Computed values

| crystal | space group | system | experimental value | theory | volume per atom [Å^3/atom] |
|---|---|---|---|---|---|
| intermetallic TiNb2Ru3 | P4/mmm | - | - | MS-PBEl | 15.3 |
| tricalcium tungstate | P21/c | (100)-plane biaxial strain: +2.4% | unstrained Ca3WO6 (P21/c): volume = 12.91 Å³/atom (diffraction) | DFT-HSE06 | 13.3 |
| half-Heusler YNiSb | - | (001)-plane biaxial strain: -2.4% | unstrained YNiSb (F-43m): volume = 20.96 Å³/atom (diffraction) | PET-MAD-S 1.6+D3(BJ) (machine-learned potential) | 20.0 |
| ZnN6 | C2 | +3% uniaxial strain along [100] | - | DFT-PBEsol | 14.2 |
| intermetallic RuIn2 | P4/mmm | - | - | rSCAN | 21.1 |
| scandium aluminum germanide ScAlGe | P-62m | - | - | rSCAN | 17.8 |
| lithium copper silicide LiCu2Si | Fm-3m | - | volume = 12.04 Å³/atom (diffraction) | DFT (LDA) | 11.0 |
| In3AlN2P2 | Amm2 | - | - | DFT-HSE06 | 18.7 |
| ordered Mg0.75Hg0.25S | Cmmm | - | - | DFT-r2SCAN | 18.6 |
| lanthanum scandium carbide LaScC | Pmmn | - | - | SG4 | 22.3 |
| CaCd3 | Pm-3m | - | - | PET-OMat-S (machine-learned potential) | 25.7 |
| magnesium zinc oxide Mg5ZnO6 | P-6m2 | - | - | rigid-ion Morse (force field) | 11.2 |
| Ru5Rh3 | Amm2 | - | - | BEEF-vdW | 14.0 |
| TaMoVCrC2 | P4mm | - | - | DFT-PBEsol | 11.2 |
| CdI2-type SiS2 | P-3m1 | - | SiS2 (I-42d): volume = 21.34 Å³/atom (diffraction) | rVV10 | 18.7 |
| CsCaP | P4/nmm | at 4 GPa | - | DFT-r2SCAN | 30.8 |
| platinous oxide | P42/mmc | - | volume = 12.34 Å³/atom (diffraction) | DFT (LDA) | 12.3 |
| Al4BAs3Sb2 | R3m | - | - | DFT-PBEsol | 23.5 |
| rubidium lutetium gallium bromide Rb2LuGaBr6 | R-3 | - | - | DFT (LDA) | 32.3 |
| YHOSe | P21/m | (001)-plane biaxial strain: -4.5% | - | WC | 15.5 |
| CuAgGeS2Te | Cm | (010)-plane biaxial strain: -1.5% | - | DFT-PBEsol | 21.8 |
| silver zirconium chloride Ag2ZrCl6 | R-3 | - | - | r2SCAN+D3(BJ) | 24.3 |
| Fr2CsK3I6 | C2/m | - | - | PET-MAD-S 1.6+D3(BJ) (machine-learned potential) | 51.3 |
| CuIrSnS4 | Imma | - | - | SOGGA | 18.2 |
| CdZn4S3Te2 | R3m | (11-20)-plane biaxial strain: +1.5% | - | DFT-PBEsol | 24.1 |
| In3GaP3As | Pm | - | - | DFT-r2SCAN | 24.9 |
| ordered Cs0.5Rb0.5Te | Pmc21 | (001)-plane biaxial strain: -1% | - | DFT-HSE06 | 43.7 |
| CaCdSe2 | P4/mmm | - | - | vdW-DF-cx | 24.5 |
| Mo2RhCo | Pmmm | +3.6% uniaxial strain along [001] | - | DFT-r2SCAN | 13.9 |
| tantalum diboride | P63/mmc | - | TaB2 (P6/mmm): volume = 8.98 Å³/atom (diffraction) | PET-OMat-S (machine-learned potential) | 9.8 |
| Mg2In2IBr3Cl2 | Fmmm | - | - | BEEF-vdW | 30.7 |
| MoW3 | Immm | +2% biaxial strain in the (010) plane | - | DFT-PBEsol | 16.0 |